Computed values

Calculations on orthorhombic LaSeCl in Pnma with optB88-vdW yield a computed band-gap energy of 1.38 eV.
With DD-r2SCANH, we obtain for AgInGeSe4 in I-4 (+1.5% uniaxial strain along [001], other dimensions held) a computed band-gap energy of 2.11 eV. Measurements on unstrained AgInGeSe4 (tetragonal) find a band gap of 1.58 eV.
With r2SCAN, we obtain for trigonal Zn2TaTi3 in P-3m1 a computed band-gap energy of 0.00 eV.
With HSE06, we obtain for hexagonal Al3CuZr3Si2 in P-62m a computed band-gap energy of 0.00 eV.
With PBE0, we obtain for hexagonal BiBeLi in P6_3mc a computed band-gap energy of 1.67 eV.
Calculations on rhombohedral sodium metagallate in R-3m with DD-RSH-CAM yield a computed band-gap energy of 6.93 eV.
Calculations on tetragonal NbTi2ZrGe2 in P4mm with r2SCAN yield a computed band-gap energy of 0.00 eV.
With SCAN, we obtain for cubic CuRh2Ge in Fm-3m a computed band-gap energy of 0.00 eV.
With HSE06+D3(BJ), we obtain for triclinic Hf3STe4Se in P1 a computed band-gap energy of 0.39 eV.
With optB88-vdW, we obtain for tetragonal PdCs2H4 in P4_2/mnm (+3.6% axial strain in the [001] direction) a computed band-gap energy of 2.96 eV.
Calculations on tetragonal Al3CuPtRu in I4/mmm with HSE06 yield a computed band-gap energy of 0.00 eV.
With HSE06, we obtain for AuAg3 in P63/mmc a computed band-gap energy of 0.00 eV.
With LC-ωPBE, we obtain for K2NaLiZn2Se4 in C222 a computed band-gap energy of 7.24 eV.
Calculations on hexagonal diamond elemental silicon in P6_3/mmc with QSGW yield a computed band-gap energy of 1.04 eV. As measured, it has a band gap of 1.2 eV (4-layer polytype, optical transmission).
With rev-vdW-DF2, we obtain for Cs2Al2Se3S in Pm a computed band-gap energy of 2.55 eV.
Calculations on YPd4CuGa2 in P4/mmm with r2SCAN+SOC yield a computed band-gap energy of 0.00 eV.
With HSE06, we obtain for NaCl-type gallium(III) antimonide a computed band-gap energy of 0.00 eV. Measurements on GaSb (F-43m) find a band gap of 0.67 eV.
Calculations on Ba2ZnO3 in Immm (on the lattice of Sr2ZnO3) with HSE12s yield a computed band-gap energy of 1.88 eV.
With optPBE-vdW, we obtain for cubic GaCuPdIr in F-43m (pressurized to 10 GPa) a computed band-gap energy of 0.00 eV.
With PBEsol, we obtain for monoclinic magnesium pyrovanadate in C2/m (-0.5% biaxial strain parallel to (100)) a computed band-gap energy of 2.53 eV.
Calculations on FrRbAg2Te2 in P-3m1 (+3.38% shear strain between [11-20] and [1-100]) with HSE06 yield a computed band-gap energy of 1.12 eV.
Calculations on tetragonal Al3P2Sb in I-4m2 (-1% axial strain in the [001] direction) with QSGW yield a computed band-gap energy of 1.90 eV.
Calculations on Ti2Ge3C5 in P3m1 (on the lattice of Ti2Si3C5) with HSE06 yield a computed band-gap energy of 1.61 eV.
Calculations on tetragonal Ga2CoV in P4/mmm with OFR2 yield a computed band-gap energy of 0.00 eV.
Calculations on tetragonal silicon(IV) sulfide in P4_2/nmc (lattice fixed to that of GeS2) with HSE06+D3(BJ) yield a computed band-gap energy of 2.62 eV.
Calculations on Na2LaBiSe3S in Pm with HSE06 yield a computed band-gap energy of 2.17 eV.
With HSE06, we obtain for monoclinic Nb2AlLuO8 in Cm a computed band-gap energy of 4.91 eV.
Calculations on orthorhombic OsWV4 in Cmmm with LDA yield a computed band-gap energy of 0.00 eV.
Calculations on monoclinic Zn5MgSSe5 in Pm with HSE06 yield a computed band-gap energy of 2.65 eV.
Calculations on monoclinic CdCa4SrTe6 in C2/m with HSE06 yield a computed band-gap energy of 2.19 eV.
With HSE06, we obtain for rhombohedral PbAuAs in R3m a computed band-gap energy of 0.44 eV.
Calculations on triclinic Bi2ScSbS6 in P1 (+2.4% axial strain in the [001] direction) with WC yield a computed band-gap energy of 1.65 eV.